Calculated properties

| formula | symmetry | case | theory | remark | bulk modulus B [GPa] | lab value |
|---|---|---|---|---|---|---|
| BaCdZn2 | R3m | - | PET-MAD-S 1.6 (machine-learned potential) | - | 39 | - |
| B6NP4As | P3m1, no. 156 | - | PBEsol | - | 175 | - |
| La3AuN3 | P4/mmm, no. 123 | - | MACE-MPA-0 (machine-learned potential) | - | 96 | - |
| ZnIn2GeN4 | I-42m, no. 121 | - | PBEsol | - | 154 | - |
| Ba3AsClBr2 | P4/mmm, no. 123 | - | LDA | - | 35 | - |
| Sr2IrO4 | P4/mmm | - | SevenNet-0 (machine-learned potential) | - | 57 | Sr2IrO4 (I41/acd): bulk modulus = 162 GPa (20 K, synchrotron powder XRD in a diamond anvil cell with helium) |
| NbPt | P4/nmm | on the lattice of NbCu | r2SCAN | - | 351 | - |
| BaSrAl4O8 | P-31m | - | SG4 | - | 102 | - |
| CaMg2CrSe4 | Fmmm, no. 69 | - | MACE-MPA-0 (machine-learned potential) | not the ground state | 60 | - |
| Sc2BiSb | P-6m2, no. 187 | - | MACE-MPA-0 (machine-learned potential) | - | 61 | - |
| Sr12Ag2InGa | Cmmm | - | MACE-MPA-0 (machine-learned potential) | - | 18 | - |
| HfCrNb2C4 | C2/m, no. 12 | - | MACE-MPA-0 (machine-learned potential) | - | 268 | - |